Within hybrid DFT (HSE06), LiAl2Te3I (space group Cm) is found to have a calculated band-gap energy of 2.69 eV.
HfPtAl (space group P-62m) was studied in DFT (r2SCAN), where its calculated band-gap energy equals 0.00 eV.
Gd3RuO7 (space group Cmcm) was studied in hybrid DFT (HSE06), where its calculated band-gap energy equals 2.34 eV.
BiInO2 (space group P6_3/mmc) was studied in hybrid DFT (HSE06), where its calculated band-gap energy equals 0.00 eV.
Tm2Rh3In (space group P-3m1) was studied in DFT (r2SCAN) (remark: 4f levels left out), where its calculated band-gap energy equals 0.00 eV.
Within HSE06 with spin-orbit coupling, beta-Bi2O3 is found to have a calculated band-gap energy of 2.40 eV. In experiments on it, the optical gap is 2.27 eV (from a Tauc plot for an indirect gap, at an unstated temperature, by diffuse reflectance, on a powder).
HgCd2Te3 (space group Cc) was studied in GW (G₀W₀@r²SCAN), where its calculated band-gap energy equals 1.05 eV.
Within hybrid DFT (HSE06), CaCN2 (space group R-3m) is found to have a calculated band-gap energy of 4.82 eV.
PbAs2O6 (space group P-31m) was studied in hybrid DFT (HSE06), where its calculated band-gap energy equals 3.86 eV.
MgGaF5 (space group C2/c) was studied in hybrid DFT (HSE06), where its calculated band-gap energy equals 8.13 eV.
Within hybrid DFT (HSE06), CaAlSiO4F (space group C2/c) is found to have a calculated band-gap energy of 7.27 eV.
NaAcS2 (space group I4_1/amd) was studied in r²SCAN+rVV10, where its calculated band-gap energy equals 2.99 eV.
Within hybrid DFT (HSE06), Ag2GaBSe4 (space group P1) is found to have a calculated band-gap energy of 2.07 eV.
Ba2Ag2HfSe5 (space group C2/m) was studied in G0W0 with spin-orbit coupling, where its calculated band-gap energy equals 1.15 eV.
Within hybrid DFT (HSE06), BaSrMgTeO6 (space group P4/nmm) is found to have a calculated band-gap energy of 4.19 eV.
NaCuHfSe3 (space group Pnma) was studied in DFT (r2SCAN), where its calculated band-gap energy equals 0.58 eV. Measurements on NaCuHfSe3 (P21/m) find a band gap of 1.3 eV (powder, diffuse reflectance).
ordered Ta0.5Nb0.5O2 (space group P2_1) was studied in hybrid DFT (HSE06), where its calculated band-gap energy equals 1.12 eV.
Ta2Cu2Be15 (space group R-3m) was studied in DFT (r2SCAN), where its calculated band-gap energy equals 0.00 eV.
Within hybrid DFT (HSE06), KBiP2S6 (space group P2_1) is found to have a calculated band-gap energy of 3.06 eV. In experiments on it, the band gap is 2.3 eV (powder, 295 K, UV-vis diffuse reflectance).
Within G0W0 with spin-orbit coupling, ZnInAsTe (space group R3m) is found to have a calculated band-gap energy of 0.94 eV.
Within PBE0, Ca5(BO3)3Cl (space group C222_1) is found to have a calculated band-gap energy of 6.63 eV.
Li4ZnN2 (space group Immm) was studied in hybrid DFT (HSE06), where its calculated band-gap energy equals 1.67 eV.
Within r²SCAN+rVV10, SrLaZnRuO6 (space group Pc) is found to have a calculated band-gap energy of 1.48 eV.
Within hybrid DFT (HSE06), ZrVO4 (space group P2/c) is found to have a calculated band-gap energy of 2.91 eV.
Within DD-r²SCANH with spin-orbit coupling, chalcopyrite AgGaSe2 is found to have a calculated band-gap energy of 1.53 eV. As measured, it has a band gap of 1.83 eV (chalcopyrite, 300 K).
AgMg2AlS4 (space group I-42m) was studied in hybrid DFT (HSE06), where its calculated band-gap energy equals 3.53 eV.
Ba5(BO3)3Cl (space group C222_1) was studied in PBE0, where its calculated band-gap energy equals 6.10 eV.
Within DFT (r2SCAN), Ca6FeSb2 (space group P-62m) is found to have a calculated band-gap energy of 0.00 eV.
Within hybrid DFT (HSE06), PbY4N3 (space group P6_3/mmc) is found to have a calculated band-gap energy of 0.00 eV.
Within hybrid DFT (HSE06), HfOS (space group P2_13) is found to have a calculated band-gap energy of 4.01 eV.
ordered CdPbAs1.5P0.5 (space group C2) was studied in hybrid DFT (HSE06), where its calculated band-gap energy equals 0.00 eV.
scheelite-type NaReO4 was studied in DFT (r2SCAN), where its calculated band-gap energy equals 4.07 eV.